Computed values

Crystal, Symmetry, System, Method, Remark, Result, experimental value
coloradoite (mercuric telluride), -, -, PBEsol, -, mean atomic volume 34.6 Å³ per atom, volume 33.85 Å³/atom (diffraction)
ScCo4Si, "P-6m2, No. 187", -, PBE, -, net magnetization 0.69 μ_B/atom, -
ordered Hf0.25Zr0.75O2, "C2/m, No. 12", -, PBEsol, -, mean atomic volume 10.8 Å³ per atom, -
YLuAl2O6, I-42m, on the lattice of LaLuAl2O6, LDA, -, calculated lowest direct band-gap energy E_dir 3.620 eV, -
cadmium(II) chloride, "Pnnm, No. 58", -, LDA, -, bulk modulus 50 GPa, -
Cd3SeTe2, P3m1, -, Stillinger-Weber (force field), -, bulk modulus 46 GPa, -
HfWN2, C2/m, -, PW91, -, calculated energy band gap 0.00 eV, -
tetragonal BaTiO3, P4mm, -1.5% biaxial strain in the (001) plane, rigid-ion Morse (force field), doubtful; without LO-TO splitting, top zone-centre optical mode 662 1/cm, "unstrained BaTiO3 (P4mm): highest zone-centre phonon 515 cm⁻¹ (single crystal, Raman)"
TiSiC2, "P3m1, No. 156", (0001)-plane biaxial strain: +1.5%, GW (G₀W₀@PBEsol), -, calculated lowest direct band-gap energy E_dir 1.898 eV, -
NiCu, "Cmmm, No. 65", -, LDA, doubtful: it includes the strain energy of another functional's geometry, E_form 0.11 eV per atom, -
Pd3Zn3SnGe, Pm, +1.2% biaxial strain in the (001) plane, PET-OMat-S (machine-learned potential), -, strain energy 1.037 meV/atom; direction-averaged in-plane stress σ_ip (positive for tension) 0.845 GPa, -
FeTaSe4, "P-6m2, No. 187", magnetic ordering: ferromagnetic, rVV10, -, calculated energy band gap 0.00 eV, -
TaVTe2, R-3m, -, SevenNet-l3i5 (machine-learned potential), doubtful: it relaxed to a cell whose proportions differ from the given one's by over 8%, arithmetic mean of the Voigt and Reuss shear moduli 17.91 GPa; VRH-averaged elastic modulus E 50.65 GPa; C11 125.1 GPa; C12 66.80 GPa; C13 92.96 GPa; C33 142.5 GPa, -
body-centered cubic elemental silver, -, -, PBEsol, -, ρ_calc 10.69 g/cm³; avg. NN distance r_NN 2.792 Å; lattice parameter along the a axis 3.224 Å; d_min(Ag–any atom) 2.792 Å, "Ag (cubic close-packed, Fm-3m): density 10.5 g/cm³"
Cs3MgBr5, I4/mcm, -, SevenNet-0 (machine-learned potential), without LO-TO splitting, top zone-centre optical mode 291 1/cm, -
1T-platinum(IV) sulfide, "P-3m1, No. 164", (0001)-plane biaxial strain: -1.2%, GW (G₀W₀@LDA), -, calculated energy band gap 1.01 eV, unstrained PtS2 (P-3m1): band gap 0.95 eV